Zn₇Rh in No. 225; PET-OMat-S (machine-learned potential); lowest zone-centre optic mode frequency (negative when imaginary): 88.67 1/cm
HfTa3C4 in Cmmm; r²SCAN; intrinsic resistivity at 300 K: 22.8 micro-ohm cm
HfTaB2 in Amm2; GGA-PBEsol; electronic DOS in a window of about ±0.2 eV centered on the Fermi energy: 0.311 states/eV per atom; ⟨v_F⟩: 5.720 10⁵ m/s; direction-averaged Drude plasma frequency: 4.968 eV; direction-averaged ρλ: 12.22 10⁻¹⁶ Ω m²
Pt3Ni2Au in P4/mmm, at 10 GPa; PBEsol+DMFT; largest lasting magnetic moment of any d shell in the paramagnetic regime: 0.325 μ_B; maximum instantaneous local moment of a d shell: 1.055 μ_B; quasi-particle mass in units of the bare band mass: 1.483
Na₂MgZnAs₂ in No. 115; HSE; average volume per atom: 21.9 Å³ per atom
Li₃Ga in No. 225, (110) plane strained biaxially by -2.4%; MS2; average volume per atom: 15.1 Å³ per atom
CdSiPSb in No. 24; r²SCAN; formation energy per atom: -0.08 eV per atom
W₂Rh in No. 227, in the unit cell of Cr₂Rh; HSE; electronic DOS in a window of about ±0.2 eV centered on the Fermi energy: 0.423 states/eV per atom
CaSiTeO₆ in No. 188; HSE; calculated band gap: 5.36 eV
Ag₂PbCl₄ in No. 12; GFN1-xTB (tight binding); lowest zone-centre optic mode frequency (negative when imaginary): 32.17 1/cm
scheelite-type LuVO₄ in No. 88, sheared by +4.5% between the [100] and [001] axes; GGA-PBEsol (remark: without LO-TO splitting); maximum zone-center phonon frequency (no LO-TO splitting): 828 1/cm [lab value: unstrained LuVO4 (I41/a): highest zone-centre phonon 830 cm⁻¹ (Raman)]
beta-BeO; HSE06+BSE; exciton binding energy (lowest direct state): 0.737 eV; real part of the complex refractive index at 589 nm with excitonic effects: 1.756 [lab value: BeO (bromellite (wurtzite type), P63mc): refractive index 1.719 (at 589 nm); BeO (wurtzite, P63mc): exciton binding energy 175 meV]
WRu2Cu in Pmmm; HSE; average volume per atom: 13.6 Å³ per atom
Pb₂TiF₈ in No. 12; vdW-DF-cx (remark: doubtful); directionally averaged hole effective mass (harmonic mean): 1.267 m₀
Na2CsNbO4 in I-42m, -3% biaxial strain in the (001) plane; r²SCAN; lowest zone-centre optic mode frequency (negative when imaginary): 89.86 1/cm; mean electronic dielectric constant ε_∞: 2.861; mean long-wavelength refractive index: 1.692; double refraction (n_e − n_o): 0.008
ScMnFe₂Co₂ in No. 44; LDA+SOC; total magnetic moment per atom: 1.71 μ_B/atom
ScYN₂ in No. 10; r²SCAN; mean bond length between the Y site and its 6 nearest neighbours: 2.393 Å
ScPdNi₄ in No. 216, uniaxial strain ∥ [110]: +1.5%; SevenNet-0 (machine-learned potential); lowest zone-centre optic mode frequency (negative when imaginary): 80.61 1/cm
cubic BaF₂, C2/m before relaxation; BLYP; formation energy per atom: -4.06 eV per atom [lab value: formation enthalpy -1207.1 kJ/mol (298 K)]
Ti₃Cu₄ in No. 139; GAM; average volume per atom: 14.5 Å³ per atom [lab value: volume 13.86 Å³/atom (diffraction)]
Mg₅ZnSe₆ in No. 8; r²SCAN; formation energy per atom: -1.36 eV per atom
NiSnF₆ in No. 148, uniaxial strain ∥ [0001]: -2%; r²SCAN; total magnetic moment per atom: 0.25 μ_B/atom
La₂O₂Te in No. 164; GGA-PBEsol; calculated band gap: 1.11 eV
ScZrV₂As₂ in No. 107; r2SCAN+SOC; average volume per atom: 16.5 Å³ per atom